First-principles data

Crystal	Space group	Case	Functional	Remark	Result	experiment
Bi4Al3GaO12	P2	-	SevenNet-0 (machine-learned potential)	-	E_form -2.00 eV atom⁻¹	-
Zr₂TiCu(110) surface	P4/mmm, tetragonal	thickness t = 8.7 Å	DFT (r2SCAN)	-	mean density of states in a window of roughly ±0.2 eV centred on E_F 1.205 states/eV per atom	-
Ca₄PdIn(110) surface	C2/c, monoclinic	thickness t = 14.5 Å	DFT-PBEsol	-	mean density of states in a window of roughly ±0.2 eV centred on E_F 0.686 states/eV per atom	-
BaAg2Sn2	I4/mmm	(100) surface, 4.8 Å film	r²SCAN+SOC	-	work function φ 3.60 eV	-
Cu3AsSe4	P-43m	P substituting for Se, 1 in 16	DFT (LDA)	-	mean density of states in a window of roughly ±0.4 eV centred on E_F 0.490 states/eV per atom	-
Cs₂WBr₆	Fm-3m, cubic	-	optB88-vdW	-	calculated energy band gap 0.00 eV	-
In3Al3PSb5	P3m1	-	LAK	-	calculated largest eigenvalue gap in the neighborhood of the Fermi level 0.259 eV; calculated E_LUMO − E_HOMO 0.259 eV	-
WPt₃	I4/mmm, tetragonal	-	hybrid DFT (HSE06)	-	mean density of states in a window of roughly ±0.4 eV centred on E_F 0.443 states/eV per atom	-
YAgSi(010) surface	Pnma, orthorhombic	thickness t = 8.3 Å	hybrid DFT (HSE06)	-	calculated energy band gap 0.00 eV	-
CaF2-type UN₂	-	-	DFT-PBEsol	-	volume 11.9 A^3/atom	volume 12.40 Å³/atom (diffraction)
Rh₂Ni₃	-	slab cut parallel to the (001) plane, film thickness ~13 Å, {110}-oriented with respect to the parent cubic axes, Pt in place of the outermost Ni	DFT-PBEsol	-	work function φ 5.63 eV	-
KGeF2Cl	P21/m	(010) surface, 8.8 Å film	HISS	-	conduction band minimum below the vacuum level 1.86 eV	-
Mg₂V₃O₈(100) surface	C2/m, monoclinic	thickness t = 4.9 Å	DFT (r2SCAN)	-	net magnetization 0.23 μB per atom	-
In₂GaAlSb₄	Pm, monoclinic	neutral antimony vacancy defect (v_Sb) (site 7 of 8), 32-atom simulation cell	BEEF-vdW	-	calculated E_LUMO − E_HOMO 0.000 eV	-
HfAuCuIn	F-43m	(110) surface, 9.2 Å film	optB88-vdW	-	mean density of states in a window of roughly ±0.2 eV centred on E_F 0.484 states/eV per atom	-
YGe	Pnma, orthorhombic	-	r²SCAN+SOC	-	mean density of states in a window of roughly ±0.4 eV centred on E_F 0.437 states/eV per atom	-
InGa₄As₂Sb₃	I-4m2, tetragonal	tellurium substitutional on antimony (Te_Sb) (next to 4 Ga), 1 of 15 replaced	r²SCAN+D3(BJ)	doubtful	ΔE_sub 0.01 eV	-
BaSrCdPBi(110) surface	Cmc2₁, orthorhombic	thickness t = 13.3 Å	hybrid DFT (HSE06)	-	conduction band minimum below the vacuum level 2.00 eV	-
La₂Au₃Zn₄Ga	P-4m2, tetragonal	aluminum substitutional on zinc (Al_Zn) (site 1 of 3), 1 of 16 replaced	DFT-PBEsol	-	ΔE_sub -0.52 eV	-
Ni₃Pd₃InSn	Pm, monoclinic	-	MACE-MPA-0 (machine-learned potential)	-	VRH shear modulus G 45.20 GPa; Hill-averaged Young's modulus 122.1 GPa; max. Γ phonon freq. (computed cell) 210.9 cm⁻¹; E_mix (ref. Ni₆InSn and Pd₆InSn, both P-6m2) 33.58 meV/atom; isotropic Poisson ratio (VRH) 0.351; speed of sound (longitudinal, polycrystalline) 4.394 km s⁻¹	-
Y₅GeTe₄(001) surface	I4/m, tetragonal	thickness t = 9.0 Å	r²SCAN+rVV10	-	work function φ 2.96 eV	-
Zn₇Se₆Te	Imm2, orthorhombic	neutral zinc vacancy defect (v_Zn) (site 4 of 4), 28-atom simulation cell	DFT-PBEsol	-	calculated largest eigenvalue gap in the neighborhood of the Fermi level 1.187 eV; calculated E_LUMO − E_HOMO 0.000 eV	-
δ-Al₃Ni₂	-	platinum substitutional on aluminum (Pt_Al) (6-fold site), 1 of 18 replaced	DFT-PBEsol	-	ΔE_sub 1.23 eV	-
B20 PtAl	-	-	MS0	-	mean density of states in a window of roughly ±0.4 eV centred on E_F 0.227 states/eV per atom	-
BaSr3Si8	P-3m1	-	DFT (r2SCAN)	-	elastic stiffness constant C33 85.66 GPa; elastic stiffness constant C44 48.26 GPa; E_mix (ref. BaSi₂ and SrSi₂, both P-3m1) 3.534 meV/atom; isotropic Poisson ratio (VRH) 0.214; speed of sound (longitudinal, polycrystalline) 5.699 km s⁻¹; speed of sound (shear waves, polycrystal) 3.439 km s⁻¹	-
Mg2Cd2S3Se	R3m	Hg substituting for Cd (next to 1 S and 3 Se), 1 in 8	MS1	-	calculated largest eigenvalue gap in the neighborhood of the Fermi level 1.558 eV; calculated E_LUMO − E_HOMO 1.558 eV	-
Au5Zn2Ga2	-	(001) film, about 10 Å thick (on the ordered crystal's own axes)	DFT-PBEsol	doubtful	mean density of states in a window of roughly ±0.2 eV centred on E_F 0.266 states/eV per atom	-
CaTa2O6	C2/m	(010) surface, 7.6 Å film	DFT (r2SCAN)	-	E_vac − E_VBM 6.77 eV	-
TlAsSe₃(100) surface	P2₁, monoclinic	thickness t = 14.3 Å	hybrid DFT (HSE06)	-	calculated energy band gap 1.46 eV	-
HfZrNb₂Si₂	I4mm, tetragonal	-	DFT-PBEsol	-	volume 17.5 A^3/atom	-
TaMn₃	P3m1, trigonal	lead substitutional on tantalum (Pb_Ta) (next to 13 Mn and 3 Ta), 1 of 9 replaced	SevenNet-0 (machine-learned potential)	not the ground state	ΔE_sub 3.17 eV	-
RhBi₄(110) surface	P4/nbm, tetragonal	thickness t = 13.3 Å	MACE-MPA-0 (machine-learned potential)	-	γ_surf 0.45 J/m²	-